Computed values

orthorhombic ScFeCo (Imma) was studied in r2SCAN, where its volume equals 14.2 Å³/atom.

Within r2SCAN, LiNpHfS4 (Imma) is found to have a volume of 24.0 Å³/atom.

Within r2SCAN, hexagonal AcAuSi (P6₃/mmc) is found to have a volume of 25.2 Å³/atom.

Within r2SCAN, rhombohedral Mg₂ZrSnO₆ (R3) is found to have a volume of 11.3 Å³/atom.

Ni2PdBi4 (C2/m) was studied in r2SCAN, where its volume equals 22.9 Å³/atom.

Within r2SCAN, cubic Na₆OSI₂ (Fm3̄m) is found to have a volume of 24.3 Å³/atom.

orthorhombic Ti₂Pd₅Pt (Pbam) was studied in r2SCAN, where its volume equals 14.8 Å³/atom.

Within r2SCAN, La2MgNi2 (Immm) is found to have a volume of 22.3 Å³/atom.

orthorhombic Pd₂RhS₄ (Imma) was studied in r2SCAN, where its volume equals 17.7 Å³/atom.

Within r2SCAN, monoclinic LiAu₂Zn₂ (C2/m) is found to have a volume of 15.1 Å³/atom.

Within r²SCAN+rVV10, orthorhombic bismuth telluride (Bi₂Te₃) (Fmm2) is found to have a volume of 35.9 Å³/atom. Measurements on Bi2Te3 (R-3m) find a volume of 33.87 Å³/atom (diffraction).

orthorhombic Rb₂EuCl₅ (Pnma) was studied in r²SCAN+rVV10, where its volume equals 28.7 Å³/atom.